Calculated properties

According to HSE06@PBE, 2H-aluminum nitride (+0.5% biaxial strain in the (0001) plane) has a calculated smallest direct gap of 5.429 eV. In experiments on unstrained AlN (2H, P63mc), the band gap is 6.2 eV (300 K).
According to PBEsol, Ba2ZrTiO6 (space group Amm2) (remark: doubtful) has a hole mass (harmonic mean over directions) of 1.323 m_e.
According to TPSS, sodium iodide (space group Fm-3m, #225) has a hole mass (harmonic mean over directions) of 0.818 m_e.
At the PBEsol level, FeNiO2 (space group C2/m, #12) shows a lattice constant a of 5.349 Å, a lattice constant b of 2.841 Å, a lattice constant c of 4.990 Å, a density of 6.704 g/cm³, a mean distance to the nearest neighbour of 2.059 Å and a β of the conventional cell of 106.8 °.
At the PBEsol level, Zn2GaSc3O8 (space group R-3m, #166) (remark: without LO-TO splitting) shows a top optical phonon of 638 cm-1.
At the PBEsol level, Ge2Sn3Si3 (space group R3m) (at 1 GPa) shows a lattice constant a of 4.166 Å, a lattice constant c of 40.78 Å, a density of 4.761 g/cm³, a mean distance to the nearest neighbour of 2.502 Å, a shortest distance from Sn to its first shell of neighbours of 2.564 Å and a longest distance from Sn to its first shell of neighbours of 2.641 Å.
At the r2SCAN level, a two-dimensional crystal of BiInSe3 (+1.6% biaxial strain in its plane) shows an energy relative to the unstrained cell of 4.439 meV/atom and a mean in-plane stress, positive in tension of 1.500 N/m.
At the PBEsol+D3(BJ) level, In3AlN4 (space group Pm, #6) (-1.5% biaxial strain in the (001) plane) shows a hole mass (harmonic mean over directions) of 0.208 m_e.
According to PBE+D3(BJ), GePbCSn (space group P-4m2, #115) (-0.8% biaxial strain in the (001) plane) has a volume of 23.7 Å³/atom.
At the PBEsol level, Sc2GaAlO6 (space group R3, #146) (at 5 GPa) shows a lattice constant a of 5.092 Å, a lattice constant c of 13.28 Å, a density of 4.721 g/cm³, a mean distance to the nearest neighbour of 1.923 Å, a shortest distance from Al to its first shell of neighbours of 1.866 Å and a longest distance from Al to its first shell of neighbours of 1.958 Å.
At the PBE level, MnPb (space group P213, #198) shows a density of states within about 0.2 eV of the Fermi level of 0.918 states/eV per atom, a spin polarisation near the Fermi level of -45.57 % and a largest spin moment on one atom of 3.300 μB.
At the PET-OMAD-S (machine-learned potential) level, tantalum phosphide (space group I41md, #109) (-2.4% uniaxial strain along [100]) (remark: without LO-TO splitting) shows a top optical phonon of 398 cm-1. In the lab, unstrained TaP (non-centrosymmetric body-centred tetragonal (NbAs type), I41md) shows a highest zone-centre phonon of 410.9 cm⁻¹ (single crystal, 300 K, polarized micro-Raman).
At the revTPSS level, Mo3Sb7 (space group Im-3m) shows a density of states within about 0.4 eV of the Fermi level of 0.833 states/eV per atom.
According to PBEsol, SnSiO4 (space group F-43m, #216) has an energy of formation of -1.98 eV/atom.
According to LDA, In4Se3S (space group Pm-3m, #221) (+1.5% uniaxial strain along [111]) (remark: without LO-TO splitting) has a top optical phonon of 162 cm-1.
At the PET-MAD-S 1.6+D3(BJ) (machine-learned potential) level, Sc3AlN4 (space group R-3m, #166) shows a volume of 10.4 Å³/atom.
At the HSE06@PBE level, α-potassium bifluoride (space group I4/mcm, #140) shows a calculated band gap of 9.11 eV.
At the PBEsol level, SrAuSi3 (space group I4mm, #107) (+2.25% biaxial strain in the (001) plane) shows a density of states within about 0.2 eV of the Fermi level of 0.300 states/eV per atom and a mean in-plane stress, positive in tension of 2.929 GPa.
At the PBEsol level, Al3As2P (space group P3m1) shows a transverse speed of sound in a polycrystal of 3.553 km/s and an elastic Debye temperature of 419.7 K.
At the PBE level, TiMoN2 (space group P-6m2, #187) (remark: doubtful: it includes the strain energy of another functional's geometry) shows an energy of formation of -0.94 eV/atom.
At the LDA level, beryllium chloride (space group P-3m1, #164) (-1.6% uniaxial strain along [1-100]) shows a calculated band gap of 5.92 eV.
According to PET-OMat-S (machine-learned potential), quaternary Heusler CrFeCoGa (space group F-43m, #216) (remark: without LO-TO splitting) has a top optical phonon of 261 cm-1.
According to PBE, Cd3S2Te (space group P3m1) (remark: without LO-TO splitting) has a top optical phonon of 273 cm-1.
At the PBEsol level, Sr2GeMnO6 (space group P-3m1, #164) (on the lattice of Sr2PbMnO6) shows a largest spin moment on one atom of 2.468 μB.
At the r2SCAN level, SrCo3Rh4O12 (space group Im-3, #204) shows a net moment of 0.14 μB/atom.
According to PET-OMAD-S (machine-learned potential), 4H-SiC (space group P63mc) (+1% biaxial strain in the (0001) plane) has an energy relative to the unstrained cell of 3.637 meV/atom and a mean in-plane stress, positive in tension of 5.524 GPa.
According to MACE-MPA-0 (machine-learned potential), MgCdZnS3 (space group P3m1, #156) has an elastic constant C44 of 27.96 GPa, a Poisson's ratio (Hill average) of 0.363, a longitudinal speed of sound in a polycrystal of 4.729 km/s, a transverse speed of sound in a polycrystal of 2.191 km/s and an elastic Debye temperature of 278.2 K.
At the AM05 level, Hf2ZrNbO8 (space group C222, #21) (remark: doubtful: it includes the strain energy of another functional's geometry) shows an energy of formation of -3.13 eV/atom.
At the PBEsol level, Hf5CP4 (space group R-3m, #166) shows a volume of 16.3 Å³/atom.
At the r2SCAN level, Ni3Cu3Sn2 (space group R3m) (at 1.5 GPa) shows a change in volume of -0.942 %.
According to PBEsol, YSc2In3N6 (space group P3m1, #156) (+1% biaxial strain in the (0001) plane) has a volume of 12.6 Å³/atom.
According to PBE, Mg2Zn3O5 (space group Cm, #8) (+2.4% biaxial strain in the (001) plane) has a calculated smallest direct gap of 1.687 eV. Experiment gives Zn0.6Mg0.4O (alloy, wurtzite, P63mc) an optical gap of 4.35 eV (film, 298 K, direct-gap plot, excitonic edge, barrier layer, optical transmittance).